ordered Sn0.25Ge0.5Si0.25O2 (No. 3), neutral Si_Ge (site 1 of 2), 24-atom cell, chemical potentials of the pure elements
functional: LDA
energy of formation: -2.90 eV

3C-SiC (F-43m), (110) surface, 6.2 Å film, hydrogen-capped
functional: rVV10
E_vac − E_CBM: 2.72 eV

gamma''-NbNi3 (I4/mmm)
functional: SevenNet-l3i5 (machine-learned potential)
ΔHf: -0.30 eV atom⁻¹
experimental value: NbNi3 (Pmmn): formation enthalpy = -130 kJ/mol (give or take 0.049, by calorimetry)

ordered In0.5Al0.5As0.5Sb0.5 (11-20) (No. 160), d_slab = 7.9 Å
functional: PBE
density of states N(E) averaged over approximately EF ± 0.2 eV: 0.268 states/eV per atom

ScHf3 (0001) (No. 194), d_slab = 7.6 Å
functional: revPBE
density of states N(E) averaged over approximately EF ± 0.2 eV: 1.878 states/eV per atom

Ba2PdO3, (100) film, about 10 Å thick
functional: PBEsol
workfunction: 2.51 eV

CaFI (No. 194)
functional: SevenNet-0 (machine-learned potential)
cell volume per atom: 38.0 Å^3/atom

ordered Na0.5Li0.5NbO3 (No. 146), neutral V_Nb (site 1 of 2), 40-atom cell, chemical potentials of the pure elements
functional: PET-OMat-S (machine-learned potential)
energy of formation: 14.66 eV